Simulation summary

Calculations on ordered Cd0.5Zn0.5Te (P3m1) with HSE06 yield a calculated bandgap of 1.5 eV.

Calculations on tellurium-I (10-11) (8.5 Å thick) with HSE06+D3(BJ) yield a calculated bandgap of 0.0 eV. Experimentally, bulk Te (hexagonal, P3121) has a band gap of 0.34 eV.

With PBE0@PBE, we obtain for Ca8BiSb3O2 (Amm2) a calculated bandgap of 2.4 eV.

With revPBE, we obtain for MoGeSi (I4mm) a calculated bandgap of 0.0 eV.

With HSE06, we obtain for GeSb2SeTe3 (R3m) (remark: doubtful: the step to a band edge, which was taken from another method's bands, may not hold here) a calculated bandgap of 0.4 eV.

Calculations on B1 scandium mononitride (110) (7.9 Å thick) with revPBE yield a calculated bandgap of 0.0 eV. As measured, bulk ScN (Fm-3m) has a band gap of 0.9 eV.

With LDA, we obtain for ScNbSi2 (Pmn2_1) a calculated bandgap of 0.0 eV.

With PBE, we obtain for In3As2Sb (11-20) (P3m1) (6.6 Å thick) a calculated bandgap of 0.4 eV.

With HSE06, we obtain for an atomically thin sheet of SnGeSSe (Pm) (2 ML) a calculated bandgap of 1.4 eV.

Calculations on Fe2CoNi (110) (P4/mmm) (7.2 Å thick) with PBE yield a calculated bandgap of 0.0 eV.

Calculations on LiInBr2I2 (P2/m) with HSE06@PBE yield a calculated bandgap of 2.2 eV.

Calculations on HfZrSnGeO8 (Pmmm) with r2SCAN yield a calculated bandgap of 1.9 eV.

Calculations on AuZr2 (001) (I4/mmm) (17.1 Å thick) with LDA yield a calculated bandgap of 0.0 eV.

Calculations on a sheet of Bi2SeTe2 (R3m) (1 layer) with LDA yield a calculated bandgap of 1.0 eV. In experiments on bulk Bi2SeTe2 (kawazulite, rhombohedral tetradymite-type, R-3m), the band gap is 0.3 eV (single crystal, 295 K, infrared reflectance with Kramers-Kronig analysis).

With GLLB-SC, we obtain for indium(I) bromide (Cmcm) a calculated bandgap of 1.9 eV. In the lab, it shows a band gap of 2.13 eV (an indirect exciton gap, at 2 K, by wavelength-modulated absorption, on a single crystal).

With PW91, we obtain for a (0001) surface slab of antimony (~7 Å thick, outermost Sb replaced by As) a calculated bandgap of 0.0 eV.

With HSE06@PBE, we obtain for GaAlO3 (0001) (R-3) (13.3 Å thick) a calculated bandgap of 5.6 eV. Experimentally, GaAlO3 (alloy, R-3c) has a band gap of 6.45 eV (film, XPS energy-loss onset).

With HSE06@PBE, we obtain for the (100) surface of rutile GeO2 (P42/mnm) (4.4 Å film) a calculated bandgap of 4.3 eV. In the lab, bulk GeO2 (rutile, P42/mnm) shows a band gap of 4.68 eV.

With PW91, we obtain for YGaScInN4 (Pmm2) a calculated bandgap of 1.6 eV.

With HSE06@PBE, we obtain for CsRbRe2N4F4 (C2) a calculated bandgap of 2.1 eV.

With LDA, we obtain for an atomically thin sheet of Ga4Te2SeS (Cm) (3 ML) a calculated bandgap of 0.8 eV.

With PBEsol, we obtain for BaPbS2O6 (P21/m) a calculated bandgap of 3.6 eV.

Calculations on BaAu2 (P6/mmm) with PBEsol yield a calculated bandgap of 0.0 eV.

With GFN1-xTB (tight binding), we obtain for ZrSi2N4 (Fd-3m) a calculated bandgap of 1.6 eV.

Calculations on Pb3SSeTe (11-20) (P3m1) (10.9 Å thick) with HSE06@PBE yield a calculated bandgap of 1.0 eV.

With PBEsol, we obtain for the (11-20) surface of TaNbP2 (P-6m2) (8.2 Å film) a calculated bandgap of 0.0 eV.

Calculations on CrB-type nickel monoboride (001) (4.5 Å thick) with LDA yield a calculated bandgap of 0.0 eV. As measured, bulk NiB (Cmcm) has a band gap of 0 eV (metallic, no gap).

Calculations on hexagonal YH3O3 with B3LYP yield a calculated bandgap of 6.1 eV.

With r2SCAN+D3(BJ), we obtain for Al3PAs2 (11-20) (P3m1) (7.9 Å thick) a calculated bandgap of 1.6 eV.

With LDA, we obtain for Tl2PbSnTe4 (100) (C2/m) (22.2 Å thick) a calculated bandgap of 0.0 eV.

Calculations on ordered Cd0.5Hg0.5Se (11-20) (P3m1) (8.7 Å thick) with HSE06 yield a calculated bandgap of 1.9 eV.

With HSE06@PBE, we obtain for NaLiAl2O4 (010) (C2/m) (7.1 Å thick) a calculated bandgap of 4.8 eV.